Compound	Symmetry	Case	Method	Remark	Result	lab value
B2 Co1 Ir5 Sc2(2 1 1) surface	P4/mbm, no. 127	no spin	DFT (r2SCAN)	-	surface energy 2.28 J/m2	-
As1 Hf2 Ni1 P1(10$\bar{1}$4) surface	P6$_{3}$/mmc, no. 194	-	DFT (r2SCAN)	-	adsorption energy of intact NH$_{3}$ (r²SCAN) -1.40 eV	-
Ba1 Zn1(2 1 1) surface	Pm$\bar{3}$m, no. 221	-	DFT (r2SCAN)	-	surface energy 0.48 J/m2	-
Fe1 S1 Sb1	P2$_{1}$/c, no. 14	-	r2SCANh	-	calculated minimum direct energy gap 1.63 eV; calculated band-gap energy (incl. SOC) 1.40 eV; volumetric mass density 7.13 g/cm3; energy above the lowest-energy combination of other phases 308 meV atom⁻¹	density 6.72 g/cm³ (gudmundite)
Rb2WO4	C2/m	-	r2SCAN+rVV10	-	modulus of elasticity in shear 10 GPa; Young's modulus (Y) 28 GPa	-
Mo7 Sn1 W24	Fm$\bar{3}$m, no. 225	-	DFT (r2SCAN)	-	volumetric mass density 16.92 g/cm3; energy above the lowest-energy combination of other phases 53 meV atom⁻¹; E$_{coh}$ 7.26 eV per atom; electronic DOS g(E$_{F}$) 0.32 per eV per atom	-
Ba1 I6 Rb4(21$\bar{3}$1) surface	R$\bar{3}$c, no. 167	-	r2SCAN+rVV10	perhaps lowered by a distortion	surface energy 0.21 J/m2	-
Mn6 Sc1 Si6	P6/mmm, no. 191	-	DFT (r2SCAN)	-	volume per atom 13.0 Å³/atom	-
As4 S3 Sc8(2 0 $\bar{1}$) surface	C2/m, no. 12	-	DFT (PBEsol)	-	surface energy 0.77 J/m2	-
Bi15Mg32AsO72	P3	-	DFT (r2SCAN)	-	volumetric mass density 6.25 g/cm3; energy above the lowest-energy combination of other phases 9 meV atom⁻¹; E$_{coh}$ 4.52 eV per atom	-
Ag1 Cs16 Cu15 Se16	C2/m, no. 12	-	HSEsol	-	volume per atom 32.6 Å³/atom	-
Sb1 Sc5 Se4	Immm, no. 71	-	r2SCAN+rVV10	-	volume per atom 21.2 Å³/atom	-
Ca3 Cr2 O7(1 0 0) surface	Cmc2$_{1}$, no. 36	-	DFT (r2SCAN)	-	adsorption energy of intact H$_{2}$ (r²SCAN) -0.09 eV	-
Al1 As1 Cd1 Se1	Pca2$_{1}$, no. 29	anion: Se	HSE06+D3	-	hydrolysis reaction energy ΔE for H$_{2}$Se generation -0.52 eV per H₂O	-
PbTe3	P4/mmm	-	r2SCAN+rVV10	-	magnetic moment per atom 0.00 μ_B/atom	-
In1 Si1 Te3	P$\bar{3}$1m, no. 162	-	HSE06 with spin-orbit coupling	-	calculated E$_{g}$ 0.81 eV	-
Cs2 Fe1 O4	Pnma, no. 62	-	DFT (r2SCAN)	-	formation energy -1.58 eV per atom	-
Sc2MgGa2	P4/mbm	(211) surface	DFT (r2SCAN)	-	surface energy 1.33 J/m2	-
Ni2Si	Pnma	-	DFT (LDA)	-	volume per atom 10.3 Å³/atom	volume 10.92 Å³/atom (diffraction)
Cu8HgBe15Ga8Te32	P-4	-	HSEsol	-	volumetric mass density 5.79 g/cm3; energy above the lowest-energy combination of other phases 18 meV atom⁻¹	-
Ag4 Pd3	Immm, no. 71	-	DFT (r2SCAN)	-	volume per atom 16.2 Å³/atom	-
O4 Sn1 Ti1	P$\bar{4}$2$_{1}$m, no. 113	ion: O, by: vacancy, directions: 1	HSE06 (on a learned potential's structures, which DFT didn't relax again where its forces were small, with any size correction from that potential's own relaxations, and in HSE06's lattice)	here with no correction for the supercell's size	HSE06 migration energy for vacancy-mediated O diffusion along the most favorable pathway 1.16 eV	-
Rb2SbBr5	I4mm	(101) surface	r2SCAN+rVV10	-	surface energy 0.13 J/m2	-
K2 Se5 Sn2	C2/c, no. 15	-	hybrid DFT (HSE06)	-	calculated minimum direct energy gap 1.84 eV; calculated band-gap energy (incl. SOC) 1.68 eV	-